PBE+U run on monoclinic CuNi3O2F6 [P2_1/c, No. 14] finished: unit-cell parameter a = 5.603 angstrom, lattice parameter b = 4.677 angstrom, c-axis length = 10.49 angstrom, β (conventional cell) = 96.50 deg
DFT-PBEsol run on Ti2NbN3 [C2/m], -1% biaxial strain in the (001) plane finished: unit-cell parameter a = 15.50 angstrom, lattice parameter b = 2.980 angstrom, c-axis length = 5.280 angstrom, ρ_calc = 6.645 g/cc, ⟨d_NN⟩ = 2.104 angstrom, distance from titanium to the closest atom in its first coordination shell = 2.081 angstrom
DFT-PBE run on orthorhombic TaNbRu5Co [Immm, No. 71], +3% uniaxial strain parallel to [100] finished: unit-cell parameter a = 5.624 angstrom, lattice parameter b = 5.470 angstrom, c-axis length = 7.572 angstrom, ρ_calc = 11.95 g/cc, ⟨d_NN⟩ = 2.726 angstrom, distance from tantalum to the closest atom in its first coordination shell = 2.726 angstrom
DFT-PBE run on trigonal ZnS [P3m1, No. 156], +1.2% equibiaxial strain in (0001) finished: unit-cell parameter a = 3.896 angstrom, c-axis length = 49.96 angstrom, ρ_calc = 3.941 g/cc, ⟨d_NN⟩ = 2.361 angstrom, distance from sulfur to the closest atom in its first coordination shell = 2.359 angstrom, longest S bond length in the first coordination shell = 2.377 angstrom [lab value: unstrained ZnS (hexagonal, P63mc): density = 4.09 g/cm³]
DFT-PBEsol run on monoclinic ZnGa2Se4 [C2, No. 5] finished: unit-cell parameter a = 7.792 angstrom, lattice parameter b = 10.89 angstrom, c-axis length = 5.510 angstrom, ρ_calc = 5.229 g/cc, ⟨d_NN⟩ = 2.435 angstrom [lab value: ZnGa2Se4 (phase not stated): density = 5.21 g/cm³ (defect chalcopyrite structure uncertain)]
DFT-PBE run on monoclinic HfO2 [P2_1/c, No. 14], -1.5% uniaxial strain parallel to [100] finished: unit-cell parameter a = 5.090 angstrom, lattice parameter b = 5.247 angstrom, c-axis length = 5.345 angstrom, ρ_calc = 9.921 g/cc, ⟨d_NN⟩ = 2.090 angstrom, longest O bond length in the first coordination shell = 2.260 angstrom [lab value: HfO2 (P21/c): a = 5.116, b = 5.172, c = 5.295 Å (on the paper's own axes); unstrained HfO2 (monoclinic, baddeleyite type, P21/c): density = 10.108 g/cm³ (298 K, X-ray density)]
DFT-PBEsol run on cubic Li3Zn [Fm-3m, No. 225] finished: unit-cell parameter a = 6.331 angstrom, ρ_calc = 2.256 g/cc, ⟨d_NN⟩ = 2.741 angstrom
DFT-PBEsol run on rhombohedral ZrNb3C4 [R-3m, No. 166], -1% equibiaxial strain in (0001) finished: unit-cell parameter a = 3.147 angstrom, c-axis length = 31.42 angstrom, ρ_calc = 7.725 g/cc, ⟨d_NN⟩ = 2.230 angstrom, distance from niobium to the closest atom in its first coordination shell = 2.220 angstrom, longest Nb bond length in the first coordination shell = 2.224 angstrom
PBE+U run on Bi2CrO5 [Cmc21] finished: unit-cell parameter a = 15.74 angstrom, lattice parameter b = 5.630 angstrom, c-axis length = 5.506 angstrom
PBE+U run on orthorhombic RbNaMnO3 [Cmcm, No. 63] finished: unit-cell parameter a = 5.893 angstrom, lattice parameter b = 10.90 angstrom, c-axis length = 5.568 angstrom
DFT-PBEsol run on phenacite-type Ge3N4, -2.4% equibiaxial strain in (0001) finished: unit-cell parameter a = 7.863 angstrom, c-axis length = 3.124 angstrom, ρ_calc = 5.439 g/cc, ⟨d_NN⟩ = 1.815 angstrom, distance from nitrogen to the closest atom in its first coordination shell = 1.807 angstrom, longest N bond length in the first coordination shell = 1.829 angstrom [lab value: unstrained Ge3N4 (rhombohedral, R-3): density = 5.25 g/cm³ (pycnometry); unstrained Ge3N4 (β, P63/m): a = 8.038, c = 3.074 Å]
DFT-PBEsol run on rock-salt NaBr finished: unit-cell parameter a = 5.934 angstrom, ρ_calc = 3.271 g/cc, ⟨d_NN⟩ = 2.967 angstrom, distance from sodium to the closest atom in its first coordination shell = 2.967 angstrom, longest Na bond length in the first coordination shell = 2.967 angstrom [lab value: a = 5.96 Å (rock-salt (B1), 298 K), density = 3.2 g/cm³ (cubic, 298 K)]
DFT-PBEsol run on tetragonal PbSiGe2 [P-4m2, No. 115] finished: unit-cell parameter a = 4.144 angstrom, c-axis length = 6.012 angstrom, ρ_calc = 6.120 g/cc, ⟨d_NN⟩ = 2.507 angstrom, distance from silicon to the closest atom in its first coordination shell = 2.450 angstrom, longest Si bond length in the first coordination shell = 2.450 angstrom
DFT-PBE run on monoclinic Ta3NbAs3P [C2, No. 5], +0.8% equibiaxial strain in (001) finished: unit-cell parameter a = 4.901 angstrom, lattice parameter b = 11.75 angstrom, c-axis length = 4.844 angstrom, ρ_calc = 10.62 g/cc, ⟨d_NN⟩ = 2.590 angstrom, distance from arsenic to the closest atom in its first coordination shell = 2.608 angstrom
rev-vdW-DF2 run on WPtTe4 [P-6m2], at 4 GPa finished: unit-cell parameter a = 3.557 angstrom, c-axis length = 13.01 angstrom, ρ_calc = 10.36 g/cc, ⟨d_NN⟩ = 2.716 angstrom, mean bond length between the Pt site and its 6 nearest neighbours = 2.703 angstrom
DFT-r2SCAN run on orthorhombic Ta2Nb3C2N3 [Amm2, No. 38], +1% equibiaxial strain in (001) finished: unit-cell parameter a = 2.897 angstrom, lattice parameter b = 3.024 angstrom, c-axis length = 25.70 angstrom, ρ_calc = 10.42 g/cc, ⟨d_NN⟩ = 2.238 angstrom, distance from nitrogen to the closest atom in its first coordination shell = 2.202 angstrom
DFT-PBE run on Co2Ni2CuPd [P3m1] finished: unit-cell parameter a = 2.577 angstrom, c-axis length = 24.97 angstrom, ρ_calc = 9.369 g/cc, ⟨d_NN⟩ = 2.488 angstrom, distance from copper to the closest atom in its first coordination shell = 2.551 angstrom, longest Cu bond length in the first coordination shell = 2.577 angstrom
DFT-PBEsol run on monoclinic WP2, +3% uniaxial strain parallel to [001] finished: unit-cell parameter a = 8.459 angstrom, lattice parameter b = 3.127 angstrom, c-axis length = 7.675 angstrom, ρ_calc = 9.286 g/cc, ⟨d_NN⟩ = 2.383 angstrom, distance from phosphorus to the closest atom in its first coordination shell = 2.192 angstrom [lab value: WP2 (alpha, monoclinic OsGe2-type, C2/m): a = 8.49, b = 3.162, c = 7.456 Å (single crystal, single-crystal X-ray diffraction, on the paper's own axes); unstrained WP2 (α, C2/m): density = 9.3 g/cm³]
PBE+U run on tetragonal Cs3CoF5 [P4/mbm, No. 127] finished: unit-cell parameter a = 8.013 angstrom, c-axis length = 6.752 angstrom
DFT-PBEsol run on hexagonal RbLi4La [P6/mmm, No. 191], -3% uniaxial strain parallel to [0001] finished: unit-cell parameter a = 5.251 angstrom, c-axis length = 8.591 angstrom, ρ_calc = 2.041 g/cc, ⟨d_NN⟩ = 3.271 angstrom, distance from lanthanum to the closest atom in its first coordination shell = 3.393 angstrom, longest La bond length in the first coordination shell = 3.393 angstrom
DFT-PBE run on Heusler Ni2CuSn, +2.4% uniaxial strain parallel to [111] finished: unit-cell parameter a = 6.017 angstrom, ρ_calc = 9.143 g/cc, ⟨d_NN⟩ = 2.584 angstrom, distance from copper to the closest atom in its first coordination shell = 2.581 angstrom, longest Cu bond length in the first coordination shell = 2.679 angstrom, avg. transverse strain ε_T = -0.623 % [lab value: unstrained Ni2CuSn (D0_3, Fm-3m): a = 5.934 Å]
DFT-r2SCAN run on hexagonal ordered TiTe0.25S0.75 [P-6m2, No. 187] finished: unit-cell parameter a = 3.369 angstrom, c-axis length = 13.30 angstrom, ρ_calc = 5.272 g/cc, ⟨d_NN⟩ = 2.520 angstrom, distance from titanium to the closest atom in its first coordination shell = 2.473 angstrom, longest Ti bond length in the first coordination shell = 2.774 angstrom
DFT-r2SCAN run on rhombohedral K2TaNbO6 [R3m, No. 160], under an applied pressure of 4 GPa finished: unit-cell parameter a = 5.616 angstrom, c-axis length = 13.77 angstrom, ρ_calc = 5.936 g/cc
DFT-PBEsol run on rhombohedral InGaZnO4 [R3m, No. 160], -1.2% equibiaxial strain in (0001) finished: unit-cell parameter a = 3.278 angstrom, c-axis length = 26.10 angstrom, ρ_calc = 6.440 g/cc, ⟨d_NN⟩ = 1.980 angstrom, distance from zinc to the closest atom in its first coordination shell = 1.967 angstrom, longest Zn bond length in the first coordination shell = 1.985 angstrom [lab value: InGaZnO4 (amorphous): density = 5.9 g/cm³ (film, X-ray reflectivity)]